Within GW (G0W0 from PBE), B₂PSb (P4̄m2) (under +1.12% shear between [110] and [001]) is found to have a calculated smallest valence-to-conduction band gap at the same k-point of 1.183 eV.

Within HSE06 hybrid DFT, CdAs2 (I4122) (-3% biaxial strain in the (110) plane) is found to have a calculated smallest valence-to-conduction band gap at the same k-point of 1.626 eV, an E(ε) − E(0) of 16.05 meV/atom and a half-trace of the in-plane stress tensor (compression negative) of -3.543 GPa.

Within DFT (PBEsol), BeMg3SeTeS2 (Cm) (-1.6% uniaxial strain along [010]) is found to have a calculated smallest valence-to-conduction band gap at the same k-point of 2.378 eV.

chalcopyrite AgAlS2 (I-42d) (-2% uniaxial strain along [001]) was studied in DD-PBE0, where its calculated smallest valence-to-conduction band gap at the same k-point equals 3.420 eV. Measurements on unstrained AgAlS2 (chalcopyrite, I-42d) find a band gap of 3.13 eV.

ordered In₀.₈Ga₀.₂As₀.₂Sb₀.₈ (R3m) (6 GPa) was studied in HISS (remark: doubtful), where its calculated smallest valence-to-conduction band gap at the same k-point equals 0.539 eV.

LaYMo₂N₆ (Pm) (-2.4% [001] uniaxial strain) was studied in HSE06 hybrid DFT, where its calculated smallest valence-to-conduction band gap at the same k-point equals 2.334 eV.

KLi₂VO₄ (I4̄2m) (2.5 GPa) was studied in DD-r2SCANH, where its calculated smallest valence-to-conduction band gap at the same k-point equals 7.316 eV.

MgZrN2 (I41/amd) (-3% biaxial strain in the (001) plane, other dimensions held) was studied in revM11, where its calculated smallest valence-to-conduction band gap at the same k-point equals 6.725 eV.

ordered CdS₀.₅Se₀.₅ (P4̄m2) (+4.5% biaxial strain parallel to (110), zero out-of-plane strain) was studied in TASK, where its calculated smallest valence-to-conduction band gap at the same k-point equals 1.937 eV.

ordered AgNa₀.₅Li₀.₅ZnSe₂ (C222) was studied in GW (G0W0 from PBEsol), where its calculated smallest valence-to-conduction band gap at the same k-point equals 2.381 eV.

Within HSE06 hybrid DFT, BiGaO₃ (Pcca) (+1.5% biaxial strain parallel to (010), zero out-of-plane strain) is found to have a calculated smallest valence-to-conduction band gap at the same k-point of 3.152 eV.

Within HSE06 hybrid DFT, Ba₄Li₃AgAs₄ (Imm2) is found to have a calculated smallest valence-to-conduction band gap at the same k-point of 1.452 eV.

Ca₃SiO (Imma) was studied in r2SCAN+D4, where its calculated smallest valence-to-conduction band gap at the same k-point equals 0.280 eV. In experiments on it, the band gap is 0.87 eV (powder, diffuse reflectance).

Within HSE06 hybrid DFT, ordered In₀.₇₅Al₀.₂₅As₀.₅Sb₀.₅ (Cmm2) (+0.5% [010] uniaxial strain) is found to have a calculated smallest valence-to-conduction band gap at the same k-point of 0.502 eV, an E(ε) − E(0) of 0.180 meV/atom and an axial stress under uniaxial loading (tensile positive) of 0.384 GPa.

Cu₂SiS₃ (Imm2) (cell parameters taken from Cu₂GeS₃) was studied in HSEsol, where its calculated smallest valence-to-conduction band gap at the same k-point equals 1.080 eV. As measured, unstrained Cu2SiS3 (Cc) has a band gap of 2.56 eV (powder).

ordered AlP₀.₄As₀.₆ (Cm) was studied in HSE06 hybrid DFT, where its calculated smallest valence-to-conduction band gap at the same k-point equals 2.524 eV and its harmonic mean of the directional hole effective masses equals 0.319 mₑ.